Hf₅Pt₄Au [P4/mmm] by HSE06 hybrid DFT => theoretical electronic band gap 0.00 eV
TiSnPtS6 [P-31c], on the lattice of HfSnPtS6 by sX-LDA => theoretical electronic band gap 1.22 eV
Cu₄AgAl₅ [P4/mmm], uniaxial strain ε = -2.4% along [110] by HSE06 hybrid DFT => theoretical electronic band gap 0.00 eV
LiLa₂FeO₆ [R3̄] by LDA+U (remark: not the ground state) => theoretical electronic band gap 1.12 eV
Nb₄Mo₃Ru₂ [P3̄m1] by HSE06 hybrid DFT => theoretical electronic band gap 0.00 eV
Ta3VCo2 [Fmm2], +1.5% uniaxial strain along [001], other dimensions held by r2SCAN meta-GGA => theoretical electronic band gap 0.00 eV
MgTiO3 [I4/m] by vdW-DF-C09 => theoretical electronic band gap 4.01 eV [experiment: MgTiO3 (R-3): band gap 3.7 eV (298 K)]
Rh₃Zn₂As [P3̄m1], fixed Rh₃Zn₂Sb cell by rSCAN => theoretical electronic band gap 0.00 eV
CuPt-ordered In₂AsSb, 4 GPa by DFT (PBEsol) => theoretical electronic band gap 0.00 eV [experiment: InAs0.50Sb0.50 (alloy, zinc blende, F-43m): band gap 0.11 eV (film, 5 K, magneto-infrared transmission)]
Co6ZnGe [P4/mmm], spins ferromagnetic by DFT-LDA => theoretical electronic band gap 0.00 eV
BeZn3Se2Te2 [Pmm2] by r2SCAN0 => theoretical electronic band gap 3.34 eV
Mo₄ReS₉Te [Cm], biaxially strained by -1.6% in the (001) plane by HSE03 => theoretical electronic band gap 0.00 eV
Fe₂P₂O₇ (iron(II) diphosphate) [C2/m], uniaxial strain ε = +1% along [010] by PBE0 (remark: doubtful: this method may have relaxed the cell to another structure than the given one) => theoretical electronic band gap 1.98 eV
corundum-type Mg4Ta2O9 [P-3c1], P-3c1 order with 50% unlike pairs by HSE06 hybrid DFT => theoretical electronic band gap 5.91 eV
n-decane (C₁₀H₂₂) by HISS => theoretical electronic band gap 8.85 eV
RuAl₂ [I4/mmm], uniaxial ε_[110] = +2%, ε⊥ = 0 by DFT (PBEsol) => theoretical electronic band gap 0.00 eV [experiment: unstrained RuAl2 (Fddd): band gap 0.3 eV (polycrystal, 95% dense, Arrhenius fit of resistivity above 500 K)]
LaAu2Li2 [I4/mmm], +1.6% biaxial strain in the (001) plane, other dimensions held by HISS+SOC => theoretical electronic band gap 0.00 eV
TlPtBiO₆ [P312] by DFT-LDA => theoretical electronic band gap 0.00 eV
beta-BiFeO3 [Pnma] by HSE06 hybrid DFT (remark: not the ground state) => theoretical electronic band gap 1.99 eV
Be₃CdS₄ [P4̄3m], fixed Be₃ZnS₄ cell by DD-r2SCANH => theoretical electronic band gap 4.49 eV
WSi₂C₃ [Cmc2₁] by HSE06 hybrid DFT => theoretical electronic band gap 0.00 eV
5H-BaCrO₃ by OFR2 (remark: not the ground state) => theoretical electronic band gap 0.00 eV
ScInTe₃ [Cmc2₁], uniaxial strain ε = -1.5% along [100] by HSE06+D3 => theoretical electronic band gap 1.17 eV
SrLa₂Pd₉ [R3̄m] by BEEF-vdW => theoretical electronic band gap 0.00 eV
HgAsP [C2], uniaxial strain ε = -3.6% along [010] by HSE06 hybrid DFT => theoretical electronic band gap 0.00 eV
Rb₂TeBr₂Cl₂I₂ [C2/m], uniaxial strain ε = -1.5% along [010] by GW (G0W0@PBEsol) => theoretical electronic band gap 3.30 eV
B2 RuGa [Pm-3m], -0.75% biaxial strain in the (001) plane by SCAN => theoretical electronic band gap 0.00 eV
ZrTe3 [P4/mmm] by HSE12s => theoretical electronic band gap 0.00 eV [experiment: ZrTe3 (monoclinic, P21/m): band gap 0 eV (a metal, no gap)]
Ca₅Au₂ [C2/c], uniaxial strain ε = -1.2% along [010] by r2SCAN meta-GGA => theoretical electronic band gap 0.00 eV
C₂₂H₂₄S₂ [P1̄], 1.5 GPa by M08-SO => theoretical electronic band gap 5.65 eV
Pd₈TeSe [C2], biaxially strained by +1% in the (001) plane by HSE06 hybrid DFT => theoretical electronic band gap 0.00 eV
SrCuZnGe₂ [I4̄m2] by DFT (PBEsol) => theoretical electronic band gap 0.00 eV